| crystal | symmetry | system | functional | remark | result | experiment |
|---|---|---|---|---|---|---|
| Sn2Au3Pd3 | R-3m | on the lattice of Co3Au3Sn2 | r²SCAN | - | calculated electronic band gap 0.0 eV | - |
| Sc2CS | P3m1 | -0.75% biaxial strain in the (0001) plane | PET-OMat-S (machine-learned potential) | - | volume per atom 20 Å^3/atom | - |
| gallium(II) telluride | - | freestanding sheet, +4% uniaxial strain in its plane, at right angles to a shortest lattice vector, other dimensions held | PBEsol+D3 | - | orientationally averaged effective hole mass (harmonic average) 0.357 mₑ | - |
| HfPtTe4 | P2/m | - | rVV10 | - | density of states within about 0.2 eV of the Fermi energy 0.404 states/eV per atom | - |
| TlAgNiF4 | I4mm | - | PBEsol | - | orientationally averaged effective hole mass (harmonic average) 1.343 mₑ; largest local magnetic moment (spin contribution) 1.680 μ_B | - |
| ZnMgSSe | P3m1 | - | MACE-MPA-0 (machine-learned potential) | - | lowest zone-centre optic mode frequency (negative when imaginary) 62.32 cm-1 | - |
| B2 caesium hydride | - | - | PBE | - | volume per atom 29 Å^3/atom | CsH (Fm-3m): volume 32.40 Å³/atom (diffraction) |
| Mo3WZrHf | R3m | - | PET-OMat-S (machine-learned potential) | without LO-TO splitting | highest phonon wavenumber at q = 0 (without LO–TO splitting) 323 cm-1 | - |
| Zr4S7Se | Pm | - | HSEsol | - | calculated lowest direct bandgap 1.368 eV | - |
| MoWS4 | P-6m2 | at 6 GPa | rev-vdW-DF2 | - | calculated lowest direct bandgap 1.684 eV | MoWS4 (alloy, P63/mmc) at ambient pressure: smallest direct gap 1.85 eV (photoluminescence) |
| HgZnSTe | P3m1 | - | PBEsol | - | E_form -0.3 eV/atom | - |
| Al8NaBa | Cmmm | - | PET-OMAD-S (machine-learned potential) | - | E_form -0.1 eV/atom | - |